DFT results

CdZnSe2 [R3m]
functional: DFT-PBE
calculated energy band gap: 0.62 eV
measured: CdZnSe2 (alloy, F-43m): band gap = 2.1 eV (experimental value quoted from Adachi's 2009 compilation)

Cd10SeSTe8 [Pm, #6]
functional: HSE06@PBE
calculated energy band gap: 1.07 eV

wurtzite MgTe [P63mc], (10-10) surface, 16.0 Å film
functional: HSE06@PBE
calculated energy band gap: 3.16 eV
measured: bulk MgTe (β, wurtzite, P63mc): band gap = 3.49 eV (direct)

VTiCN [R3m], (11-20) surface, 5.8 Å film
functional: vdW-DF2
calculated energy band gap: 0.00 eV

CdMgSn2O6 [R3, #146]
functional: DFT-PBE
calculated energy band gap: 1.60 eV

sulvanite (Cu3VS4)
functional: GW (G0W0@PBE)
calculated energy band gap: 2.10 eV
measured: optical gap = 1.3 eV (at an unstated temperature, by infrared absorption)

Sr2MgH6 [P-3m1, #164]
functional: DFT-PBEsol
calculated energy band gap: 2.49 eV

YSc3O6 [R3, #146]
functional: DFT-PBEsol
calculated energy band gap: 4.40 eV

CdH2O2 [P-3m1, #164], isolated sheet, 4-layer stack
functional: rev-vdW-DF2
calculated energy band gap: 1.74 eV
measured: CdH2O2 (P-3m1): band gap = 4.45 eV (nanostructure, 40 nm, optical absorption)

Cs2S3 (dicesium trisulfide) [Cmc21, #36], (100) face, 15.7-Å-thick slab
functional: DFT-PBE
calculated energy band gap: 1.42 eV

(001) rutile-type zirconium dioxide surface, 9.7-Å-thick slab
functional: DFT-HSE06
calculated energy band gap: 5.41 eV
measured: bulk ZrO2 (phase not stated): band gap = 5.8 eV (indirect)

InGaSc2O6 [R3, #146]
functional: DFT (LDA)
calculated energy band gap: 3.16 eV

(001) Al2Cu surface [P2/m, #10], 6.6-Å-thick slab
functional: DFT-r2SCAN
calculated energy band gap: 0.00 eV
measured: bulk Al2Cu (Al2Cu type, I4/mcm): band gap = 0 eV (a metal, no gap)

Zr3SnS8 [P-3m1, #164]
functional: PBE+D3(BJ)
calculated energy band gap: 0.00 eV

GaN (gallium(III) nitride), (110)-oriented film, ≈8 Å thick, Ga → In substitution at the outermost Ga sites
functional: DFT-r2SCAN
calculated energy band gap: 0.28 eV

(100) ordered Sn0.5Si0.5O2 surface [P-421m, #113], 6.8-Å-thick slab
functional: HSE06@PBE
calculated energy band gap: 3.70 eV